First-principles data

Formula	Space group	Case	Functional	Remark	Result	expt.
Na4MgZnSi2O8	No. 1	-	revPBE+D3	doubtful: it includes the strain energy of another functional's geometry	energy of mixing from Na2MgSiO4 and Na2ZnSiO4 in the Pc structure 0.008 meV/atom	-
MgSiP2	No. 33	(010) face, 4.0 Å film	HSE06@PBE	-	electron affinity 4.01 eV	-
GaAl2N3	No. 36	-	r²SCAN+D3(BJ)	-	calculated widest gap near the Fermi level 4.005 eV; calculated gap between filled and empty levels 4.005 eV	GaAl2N3 (alloy, P63mc): band gap = 4.87 eV (film, optical transmittance and reflectance)
ZrTiS2Se2	No. 6	-	r²SCAN+D3(BJ)	-	density of states within about 0.4 eV of the Fermi level 0.095 states/eV per atom	-
chalcopyrite CuInSe2	I-42d	(110) surface, 6.1 Å film	GGA-PBEsol	-	electron affinity 4.53 eV	CuInSe2 (chalcopyrite, I-42d): electron affinity = 4.58 eV (300 K)
Ni3Sn4	No. 12	-	GGA-PBEsol	-	volume 17.5 Å³/atom	volume = 17.86 Å³/atom (diffraction)
MgZnAl4O8	No. 216	neutral zinc-on-aluminum antisite (Zn_Al), 28-atom cell	GGA-PBEsol	doubtful: the moment doesn't fit the electron count, so bands are partly filled on this k-mesh	net spin moment of the cell 0.874 μB; largest spin moment on one atom 0.123 μB	-
ordered CdS0.1Se0.9	No. 1	neutral selenium vacancy (V_Se) (site 6 of 9), 40-atom cell	PBE0@PBE	-	calculated widest gap near the Fermi level 2.437 eV; calculated gap between filled and empty levels 2.437 eV	-
CrOBr	-	two-dimensional crystal	PBE+rVV10L+U	-	largest spin moment on one atom 3.081 μB	-
rutile GeO2	-	neutral germanium vacancy (V_Ge), 24-atom cell	PBEsol+D3(BJ)	doubtful: the moment doesn't fit the electron count, so bands are partly filled on this k-mesh	net spin moment of the cell 3.757 μB; largest spin moment on one atom 0.359 μB	-
MnTiSb2	No. 164	(11-20) face, 4.0 Å film	DFT-LDA	-	work function 5.12 eV	-
Pt2Pd2GeSi	No. 8	nickel at the silicon position (Ni_Si) (next to 4 Pd and 4 Pt), 1 in 6	GGA-PBEsol	-	substitution energy 2.50 eV	-
MgSiO3	No. 12	-	HSE06@PBE	-	calculated band gap 6.50 eV	MgSiO3 (enstatite, Pbca): band gap = 8.8 eV (300 K, normal-incidence specular reflectance)
BiSbSeTe2	No. 12	two-dimensional crystal, 1 layer	HSE06@PBE	-	calculated smallest direct gap 1.472 eV	-
Sc2InN3	No. 164	(10-10) face, 5.6 Å film	r2SCAN meta-GGA	-	work function 2.82 eV	-
ordered Ga0.5Al0.5Sb	No. 156	neutral aluminum vacancy (V_Al) (site 3 of 3), 36-atom cell	GGA-PBE	-	largest spin moment on one atom 0.093 μB	-
Cu4Mn2SiGeS8	No. 6	-	RPBE	-	largest spin moment on one atom 4.043 μB	-
monoclinic ZrO2	P21/c	(001) surface, 10.3 Å film	r2SCAN meta-GGA	-	ionization energy 7.33 eV	-
ordered Sn0.5Ge0.5	No. 194	(11-20) face, 6.2 Å film	DFT-LDA	doubtful: it includes the strain energy of another functional's geometry	surface energy 0.70 J/m2	-
Hf2RuNi	No. 123	-	MACE-MPA-0 (machine-learned potential)	-	bulk modulus 155 GPa	-
LiScO2	No. 92	(001) face, 4.9 Å film	GGA-PBEsol	-	electron affinity 1.66 eV	-
LuTlPI	-	two-dimensional crystal	WC	doubtful	electron affinity 3.20 eV	-
YTaC2	No. 166	-	r2SCAN meta-GGA	-	volume 13.2 Å³/atom	-
Hf4ZrTi2IrSi8	Pm	Na substituting for Hf (site 3 of 4), 25% Na	r2SCAN meta-GGA	-	density of states within about 0.4 eV of the Fermi level 0.362 states/eV per atom	-
NiPt3GeSi3	No. 6	-	GGA-PBE	-	density 11.08 g/cm³; mean distance to the nearest neighbour 2.396 Å; lattice constant a 5.575 Å; lattice constant b 3.592 Å; lattice constant c 5.992 Å; β of the conventional cell 90.08 °	-
IrPtAl3	No. 156	(11-20) face, 4.2 Å film	GGA-PBE	-	mean distance to the nearest neighbour 2.496 Å; distance between the film's outermost nuclei 2.084 Å; shortest distance between two atoms 2.474 Å	-
Sn2SSeTe2	No. 156	bismuth at the tellurium position (Bi_Te) (site 1 of 2), 1 in 8	optB88-vdW	-	density of states within about 0.4 eV of the Fermi level 0.366 states/eV per atom	-
PbCdTe2	No. 166	-	AM05	doubtful: it includes the strain energy of another functional's geometry	formation energy -0.31 eV/atom	-
Mo4SSeTe6	No. 156	neutral sulfur-on-molybdenum antisite (S_Mo) (site 4 of 4), 36-atom cell, from the pure elements	rev-vdW-DF2	-	formation energy 4.08 eV	-
orthorhombic CaCl2	No. 58	(001) face, 10.3 Å film	HSE06 hybrid DFT	-	calculated smallest direct gap 6.273 eV	bulk CaCl2 (Pnnm): band gap = 10.5 eV (single crystal, XPS and quantum yield)
Ti2AgCu	No. 99	(110) face, 4.5 Å film	r²SCAN+SOC	-	density of states within about 0.2 eV of the Fermi level 1.107 states/eV per atom	-
RuFeCl6	No. 146	-	rev-vdW-DF2	-	lattice constant a 5.991 Å; lattice constant c 16.77 Å; density 3.533 g/cm³; mean distance to the nearest neighbour 2.352 Å; mean spacing of the layers 5.588 Å	-